With DFT (PBE), we obtain for Al12AgAu3 (Im-3m) a mass per unit volume of 6.355 g/cc, a mean distance to the closest neighbouring atom of 2.868 Å, an a-axis lattice constant of 8.115 Å, an Ag–neighbour distance averaged over the 12 closest atoms of 2.868 Å and an Au–neighbour distance averaged over the 12 closest atoms of 2.869 Å.

With DFT (PBEsol), we obtain for Li2TaNbO6 (C2) a mass per unit volume of 5.349 g/cc, a mean distance to the closest neighbouring atom of 1.979 Å, an a-axis lattice constant of 5.039 Å, a lattice constant b of 9.595 Å, a c of 5.045 Å and an angle between the a and c axes of the conventional cell of 102.4 degrees.

With DFT (PBE), we obtain for the indium gallium nitride InGa$_{2}$N$_{3}$ (Cm, No. 8) a mass per unit volume of 6.262 g/cc, a mean distance to the closest neighbouring atom of 2.001 Å, an a-axis lattice constant of 12.35 Å, a lattice constant b of 3.326 Å, a c of 7.924 Å and an angle between the a and c axes of the conventional cell of 105.0 degrees.

Calculations on Co$_{3}$Ni$_{5}$Ge$_{5}$Si$_{3}$ (Pm, No. 6) with DFT (PBE) yield a mass per unit volume of 7.343 g/cc, a mean distance to the closest neighbouring atom of 2.318 Å, an a-axis lattice constant of 5.303 Å, a lattice constant b of 3.344 Å, a c of 11.70 Å and an angle between the a and c axes of the conventional cell of 90.08 degrees.

Calculations on the cesium aluminum sulfide CsAlS$_{2}$ (Fd$\bar{3}$m, No. 227) with DFT (PBE) yield a mass per unit volume of 2.799 g/cc, a mean distance to the closest neighbouring atom of 2.715 Å, an a-axis lattice constant of 10.21 Å and a S–neighbour distance averaged over the 2 closest atoms of 2.210 Å.

With DFT-LDA, we obtain for Cd$_{4}$TeSe$_{3}$ (P$\bar{4}$3m, No. 215) a mass per unit volume of 5.885 g/cc, a mean distance to the closest neighbouring atom of 2.638 Å, an a-axis lattice constant of 6.125 Å, a Te–neighbour distance averaged over the 4 closest atoms of 2.743 Å and a Se–neighbour distance averaged over the 4 closest atoms of 2.623 Å.

With DFT (PBE), we obtain for Al$_{2}$In$_{2}$P$_{2}$AsSb (Pmm2, No. 25) a mass per unit volume of 4.273 g/cc, a mean distance to the closest neighbouring atom of 2.514 Å, an a-axis lattice constant of 4.230 Å, a lattice constant b of 8.362 Å, a c of 5.957 Å and an In–neighbour distance averaged over the 4 closest atoms of 2.655 Å.

With DFT (PBE), we obtain for TiSi2O6 (C2) a mass per unit volume of 2.399 g/cc, a mean distance to the closest neighbouring atom of 1.653 Å, an a-axis lattice constant of 9.481 Å, a lattice constant b of 5.060 Å, a c of 5.774 Å and an angle between the a and c axes of the conventional cell of 91.18 degrees.

With DFT (PBEsol), we obtain for SiGeO4 (P63mc) a mass per unit volume of 2.359 g/cc, a mean distance to the closest neighbouring atom of 1.638 Å, an a-axis lattice constant of 5.475 Å, a c of 8.935 Å, a Si–neighbour distance averaged over the 4 closest atoms of 1.619 Å and a Ge–neighbour distance averaged over the 4 closest atoms of 1.733 Å.

Calculations on the yttrium chloride YCl$_{3}$ (P6$_{3}$/m, No. 176) with DFT (PBEsol) yield a mass per unit volume of 3.524 g/cc, a mean distance to the closest neighbouring atom of 2.750 Å, an a-axis lattice constant of 7.331 Å, a c of 3.953 Å and an Y–neighbour distance averaged over the 9 closest atoms of 2.805 Å. Experiment gives YCl3 (monoclinic, C2/m) a density of 2.61 g/cm³ (298 K, X-ray density).

Calculations on the barium copper oxide BaCuO$_{3}$ (P6$_{3}$/mmc, No. 194) with DFT (PBEsol) yield a mass per unit volume of 6.164 g/cc, a mean distance to the closest neighbouring atom of 2.111 Å, an a-axis lattice constant of 5.633 Å, a c of 4.879 Å and a Cu–neighbour distance averaged over the 6 closest atoms of 1.934 Å.

With DFT (PBE), we obtain for HfSiSn$_{2}$O$_{8}$ (Immm, No. 71) a mass per unit volume of 6.880 g/cc, a mean distance to the closest neighbouring atom of 1.928 Å, an a-axis lattice constant of 6.206 Å, a lattice constant b of 6.617 Å, a c of 6.724 Å and a Hf–neighbour distance averaged over the 6 closest atoms of 2.082 Å.

Calculations on Ta5In3 (Im-3m) with DFT (PBEsol) yield a mass per unit volume of 14.03 g/cc, a mean distance to the closest neighbouring atom of 2.885 Å, an a-axis lattice constant of 6.662 Å, a Ta–neighbour distance averaged over the 8 closest atoms of 2.885 Å and an In–neighbour distance averaged over the 8 closest atoms of 2.885 Å.

Calculations on Li18Si7Ge (P3m1) with DFT (PBE) yield a mass per unit volume of 1.661 g/cc, a mean distance to the closest neighbouring atom of 2.537 Å, an a-axis lattice constant of 4.414 Å, a c of 23.36 Å, a Ge–neighbour distance averaged over the 11 closest atoms of 2.753 Å and a Si–neighbour distance averaged over the 11 closest atoms of 2.757 Å.

Calculations on In$_{2}$SiGeO$_{7}$ (Cm, No. 8) with DFT (PBEsol) yield a mass per unit volume of 5.351 g/cc, a mean distance to the closest neighbouring atom of 1.764 Å, an a-axis lattice constant of 6.600 Å, a lattice constant b of 8.770 Å, a c of 4.848 Å and an angle between the a and c axes of the conventional cell of 102.0 degrees.

Calculations on ZrAsPS6 (Pm) with DFT (PBE) yield a mass per unit volume of 2.639 g/cc, a mean distance to the closest neighbouring atom of 2.155 Å, an a-axis lattice constant of 7.144 Å, a lattice constant b of 9.595 Å, a c of 7.149 Å and an angle between the a and c axes of the conventional cell of 90.09 degrees.

Calculations on Hf2SiGeO8 (Immm) with DFT (PBE) yield a mass per unit volume of 7.508 g/cc, a mean distance to the closest neighbouring atom of 1.886 Å, an a-axis lattice constant of 6.052 Å, a lattice constant b of 6.472 Å, a c of 6.615 Å and a Si–neighbour distance averaged over the 6 closest atoms of 1.851 Å.

Calculations on γ-Ge$_{3}$N$_{4}$ with DFT (PBE) yield a mass per unit volume of 6.332 g/cc, a mean distance to the closest neighbouring atom of 1.945 Å, an a-axis lattice constant of 8.314 Å and a Ge–neighbour distance averaged over the 4 closest atoms of 1.981 Å. In the lab, it shows a density of 6.57 g/cm³ (γ, spinel) and a = 8.213 Å (powder, X-ray diffraction).

With DFT (PBEsol), we obtain for Cu2TeSe (P3m1) a mass per unit volume of 6.459 g/cc, a mean distance to the closest neighbouring atom of 2.413 Å, an a-axis lattice constant of 4.054 Å, a c of 18.08 Å and a Te–neighbour distance averaged over the 4 closest atoms of 2.552 Å.

With DFT (PBEsol), we obtain for spinel Mn2TiO4 (Fd-3m) (remark: not the ground state) a mass per unit volume of 4.669 g/cc, a mean distance to the closest neighbouring atom of 1.940 Å, an a-axis lattice constant of 8.577 Å and a Mn–neighbour distance averaged over the 6 closest atoms of 2.143 Å. As measured, it has a density of 4.49 g/cm³ (β, cubic spinel, X-ray density) and a = 8.675 Å (spinel).

With DFT (PBEsol), we obtain for the strontium calcium niobium oxide Sr$_{5}$CaNb$_{2}$O$_{8}$ (I4/mmm, No. 139) a mass per unit volume of 5.728 g/cc, a mean distance to the closest neighbouring atom of 2.404 Å, an a-axis lattice constant of 6.877 Å, a c of 9.709 Å, a Ca–neighbour distance averaged over the 6 closest atoms of 2.364 Å and a Sr–neighbour distance averaged over the 6 closest atoms of 2.444 Å.

Calculations on the indium tantalum oxide InTaO$_{4}$ (Cmcm, No. 63) with DFT (PBEsol) yield a mass per unit volume of 6.738 g/cc, a mean distance to the closest neighbouring atom of 1.885 Å, an a-axis lattice constant of 5.994 Å, a lattice constant b of 8.854 Å, a c of 6.683 Å and a Ta–neighbour distance averaged over the 4 closest atoms of 1.851 Å.

With DFT (PBEsol), we obtain for the lanthanum scandium aluminum oxide La$_{2}$ScAlO$_{6}$ (R$\bar{3}$, No. 148) a mass per unit volume of 6.218 g/cc, a mean distance to the closest neighbouring atom of 2.024 Å, an a-axis lattice constant of 5.556 Å, a c of 13.36 Å, an Al–neighbour distance averaged over the 6 closest atoms of 1.911 Å and a Sc–neighbour distance averaged over the 6 closest atoms of 2.068 Å.

With DFT (PBE), we obtain for ordered In₀.₂₅Ga₀.₂₅Al₀.₅As₀.₅Sb₀.₅ (Fmm2, no. 42) a mass per unit volume of 4.659 g/cc, a mean distance to the closest neighbouring atom of 2.583 Å, an a-axis lattice constant of 8.593 Å, a lattice constant b of 8.637 Å, a c of 12.14 Å and a Ga–neighbour distance averaged over the 4 closest atoms of 2.590 Å.